Calculated properties

Within HSE06, Mg3MoN4 (Pmn21, no. 31) is found to have a calculated band-gap energy of 4.27 eV. CuIn3P2Te2 (P-4m2, no. 115) was studied in HSE06, where its calculated band-gap energy equals 0.76 eV. Within DD-RSH-CAM with spin-orbit coupling, wurtzite CdTe is found to have a calculated band-gap energy of 1.73 eV. Experimentally, CdTe (P63mc) has a band gap of 1.47 eV (film, UV-Vis absorption). Within HSE06, CdSb4Te7 (P-3m1) is found to have a calculated band-gap energy of 0.32 eV. Within HSE06, Pm15ScSe8O48 (P1, no. 1) (remark: 4f levels left out) is found to have a calculated band-gap energy of 4.80 eV. Sn2Sb2Te4S (P-3m1, no. 164) was studied in HSE06, where its calculated band-gap energy equals 0.34 eV. Within HSE06, Mg4Mo2O9 (P-3c1, no. 165) is found to have a calculated band-gap energy of 1.46 eV. Within HSE06, alpha-PtO2 (P-3m1, no. 164) is found to have a calculated band-gap energy of 2.91 eV. As measured, PtO2 (P-3m1) has a band gap of 1.3 eV (film, optical). Dy3OsSi3 (C2/m, no. 12) was studied in r2SCAN (remark: 4f levels left out), where its calculated band-gap energy equals 0.00 eV. Mg2CdTeSe2 (P3m1, no. 156) was studied in HSE06, where its calculated band-gap energy equals 1.79 eV. LiNbO3-type ZnGeO3 was studied in r2SCAN, where its calculated band-gap energy equals 2.46 eV. Within r2SCAN, Ti3Pb (P63/mmc, no. 194) is found to have a calculated band-gap energy of 0.00 eV. Within an optimally tuned hybrid with spin-orbit coupling, Ag2ZnSnS4 (I-4) is found to have a calculated band-gap energy of 1.94 eV. Within HSEsol, Pb11InSn4Te16 (Cm, no. 8) is found to have a calculated band-gap energy of 0.00 eV. PbSnTe2 (P4/mmm, no. 123) was studied in HSEsol (remark: without spin-orbit coupling), where its calculated band-gap energy equals 0.17 eV. Ca3GaAs3 (Pnma) was studied in DD-RSH-CAM with spin-orbit coupling, where its calculated band-gap energy equals 1.05 eV.